Computed values

[PBE+U] Gd6PtAg12Al4 in Im-3m: highest spin moment of any atom = 6.990 μB
[PBEsol] orthorhombic Co1 Na1 O2 in Pmmn, no. 59 (remark: doubtful): highest spin moment of any atom = 0.640 μB, ΔE relative to R-3m = 141.9 meV atom⁻¹
[PBE] tetragonal Cl4 Cs1 Mn1 Rb1 in I4mm, no. 107, AFM, alternating (001) planes: highest spin moment of any atom = 4.469 μB, energy relative to the FM-initialized state = -0.31 meV per Mn atom
[r²SCAN] huntite-type LaFe3B4O12, biaxial ε∥ = -0.75%, (0001) plane (remark: not the ground state): highest spin moment of any atom = 4.192 μB, energy relative to the unstrained structure = 1.517 meV atom⁻¹, ⟨σ∥⟩ (tension positive) = -2.912 GPa
[PBEsol] hexagonal As2 Eu1 In2 in P63/mmc, no. 194, +2% uniaxial deformation along [1-100]: highest spin moment of any atom = 6.764 μB, energy relative to the unstrained structure = 2.268 meV atom⁻¹, longitudinal stress in uniaxial tension (+) or compression (−) = 1.373 GPa
[RPBE+U] orthorhombic Mn1 O4 Se1 in Cmcm, no. 63, AFM, alternating (001) planes: highest spin moment of any atom = 4.679 μB, energy relative to the FM-initialized state = -7.27 meV per Mn atom [measured: Mn1 O4 Se1 (α, NiSO4 type, Cmcm): ordered moment = 4.76 μB (for Mn, 5 K, neutron diffraction)]
[r²SCAN] MnPS3 in C2/m, +5.4% shear strain between [010] and [100]: highest spin moment of any atom = 4.248 μB [measured: unstrained MnPS3 (monoclinic layered, antiferromagnetic, C2/m): ordered moment = 4.43 μB (for Mn, neutron powder diffraction)]
[PBE] Te2 V1, two-dimensional structure: highest spin moment of any atom = 1.387 μB